DFT results

With MACE-MPA-0 (machine-learned potential), we obtain for a neutral Si vacancy in GeSi2C2Sn (space group I-4m2) (30-atom cell, from the pure elements) (remark: doubtful: it relaxed to a cell whose proportions differ from the given one's by over 8%) a formation energy E_f of 1.44 eV. With DFT-PBEsol, we obtain for the (100) surface plane of Co1 Fe1 Pt1 (space group Imm2) (t_film = 3.9 Å) an average nearest-neighbor distance of 2.404 angstrom, a slab thickness between the outermost nuclei of 2.650 angstrom and a min. internuclear distance of 2.244 angstrom. Calculations on a 2D sheet of Ge1 Sb2 Te4 (space group R3m) (2-layer slab) with r²SCAN+rVV10 (remark: doubtful) yield an E_vac − E_VBM of 5.22 eV. Calculations on a 2D sheet of ordered MoS1.5Se0.5 (space group C2/m) (1L) with DFT (LDA) yield a cleavage energy of 0.32 J/m². With PET-MAD-S 1.6+D3(BJ) (machine-learned potential), we obtain for the (100) surface of SrHfO3 (space group Pnma) (5.8 Å film) a specific surface energy of 1.52 J/m². Calculations on the (100) surface plane of B2 C1 Ni2 Y1 (space group I4/mmm) (t_film = 5.3 Å) with DFT-PBEsol yield a specific surface energy of 2.44 J/m². With DFT-PBE, we obtain for the (001) surface plane of Fe1 Ni1 (space group Cccm) (t_film = 6.2 Å) a work function φ of 4.25 eV. With DFT (LDA), we obtain for the (101) surface plane of beta-PdZn (space group P4/mmm) (t_film = 17.7 Å) a work function φ of 5.03 eV. With DFT-r2SCAN, we obtain for the (10-10) surface plane of w-BN (space group P63mc) (t_film = 6.6 Å) a specific surface energy of -0.47 J/m². With DFT-r2SCAN, we obtain for ordered Mg0.8Cd0.2Se (space group Cm) a lattice constant a of 7.325 angstrom, a cell length b of 4.229 angstrom and a c of 17.43 angstrom. Calculations on a substitutional sodium impurity at the strontium site in Al4 Sr1 (space group I4/mmm) (substituted fraction x = 1/5) with DFT-PBE (remark: doubtful: it includes the strain energy of another functional's geometry) yield an energy of substitution of 1.53 eV. With PBE+D3, we obtain for the (110) surface plane of zinc-blende CdTe (space group F-43m) (t_film = 9.2 Å) an electron affinity of 3.77 eV. Experiment gives CdTe (zinc blende, F-43m) an electron affinity of 4.28 eV (300 K). With DFT-PBEsol, we obtain for the (11-20) surface of ScAl2P3 (space group P-6m2) (3.6 Å film) an electron affinity of 4.43 eV. With PBE+D3(BJ), we obtain for a 2D sheet of Hf1 S1 Se1 (space group C2/m) (3-layer slab) an average nearest-neighbor distance of 2.580 angstrom, a vertical distance between the top and bottom atoms of 15.24 angstrom and a mean interlayer d-spacing of 5.989 angstrom. Calculations on L10 AgPd (space group P4/mmm) with PW91 yield an average volume per atom of 16.4 Å³ per atom. With DFT-PBE, we obtain for P substituting for Ge (site 7 of 15) in Ge15Si (space group Pm) (3.33% P) a computed occupied-unoccupied gap of 0.000 eV. Calculations on the (010) surface plane of Al2 B3 P5 (space group Cm) (t_film = 3.4 Å) with DFT (LDA) (remark: doubtful: it includes the strain energy of another functional's geometry) yield a specific surface energy of 0.97 J/m². With r²SCAN+D3(BJ), we obtain for In1 O9 P3 (space group Cc) a computed E_g of 5.11 eV. In the lab, In1 O9 P3 (phase not stated) shows a band gap of 5.6 eV. Calculations on S1 Se1 Te4 Zn6 (space group P-4m2) with DFT-PBEsol yield a hole effective mass (harmonic mean over directions) of 0.198 m_0 and a mixing energy relative to Zn6S5Se and Zn6Te5Se in the P-4m2 structure of 25.49 meV atom⁻¹. With HSE06@PBE, we obtain for the (11-20) surface of GeSnSTe (space group R3m) (8.3 Å film) a computed E_g of 1.41 eV. Calculations on the (11-20) surface plane of ordered In0.5Ga0.5P0.5As0.5 (space group R3m) (t_film = 4.1 Å) with DFT-HSE06 yield an E_vac − E_VBM of 5.80 eV. Calculations on ordered Sn0.2Si0.3Ge0.5 (space group C2) with PET-OMat-S (machine-learned potential) yield a B_0 of 58 GPa. Calculations on Mn substituting for Co (next to 2 Co, 6 Ni and 4 Pt) in Co3Pt2Ni3 (space group Pmmm) (1 in 12) with DFT-PBEsol yield a near-Fermi-level density of states (DOS, window half-width ≈ 0.4 eV) of 1.205 states/eV per atom, a DOS spin polarization near E_F of -54.80 %, a total spin magnetic moment of the cell of 34.88 μB and a largest local magnetic moment (spin contribution) of 3.231 μB. With PET-OMAD-S (machine-learned potential), we obtain for Ge1 Ir1 Nb1 (space group Pnma) an average volume per atom of 15.4 Å³ per atom. In the lab, it shows a volume of 15.52 Å³/atom (diffraction). With DFT-r2SCAN, we obtain for ordered Mg1.5Zn0.5In (space group P-62m) a B_0 of 47 GPa. With WC, we obtain for the (11-20) surface plane of Cu1 Sb1 Sr1 (space group P63/mmc) (t_film = 4.5 Å) an electron affinity of 2.40 eV. Calculations on the (11-20) surface plane of C1 Ga2 O1 (space group P3m1) (t_film = 8.3 Å) with DFT-PBE (remark: doubtful) yield a near-Fermi-level density of states (DOS, window half-width ≈ 0.2 eV) of 0.112 states/eV per atom. With r²SCAN+rVV10, we obtain for a neutral Ga-on-In antisite in InGa3N4 (space group P63mc) (48-atom cell, from the pure elements) (remark: doubtful: it includes the strain energy of another functional's geometry) a formation energy E_f of -1.08 eV. With HSE06@PBE, we obtain for the (001) surface plane of tetragonal BaWO4 (t_film = 12.9 Å) a computed minimum direct band gap of 6.287 eV. Calculations on Co1 Ni1 O2 (space group R-3m) with DFT-r2SCAN (remark: not the ground state) yield a near-Fermi-level density of states (DOS, window half-width ≈ 0.4 eV) of 0.075 states/eV per atom, a DOS spin polarization near E_F of -60.44 % and a largest local magnetic moment (spin contribution) of 2.695 μB. With DFT-PBEsol, we obtain for the (010) surface plane of B1 Ga1 Mn2 (space group Pmn21) (t_film = 12.9 Å) an average nearest-neighbor distance of 2.102 angstrom, a slab thickness between the outermost nuclei of 10.86 angstrom and a min. internuclear distance of 1.994 angstrom. Calculations on K3 Na1 O6 Se1 Te1 (space group P3) with DFT-PBEsol yield a hole effective mass (harmonic mean over directions) of 1.947 m_0, a G_Hill of 13.21 GPa, a Young's modulus (Voigt–Reuss–Hill average) of 34.17 GPa, an ω_max(Γ) of the simulation cell of 783.5 cm-1, a mixing energy relative to K3NaTe2O6 and K3NaSe2O6 in the P-3 structure of 2.151 meV atom⁻¹ and an isotropic Poisson ratio (VRH) of 0.294.